How well do first-principles methods describe C10H22Cl2CuN2O8S2 (P-1)?

Volume. Calculations give 9.1 Å³/atom with r2SCAN+rVV10. In the lab it is 9.43 Å³/atom (100 K, diffraction).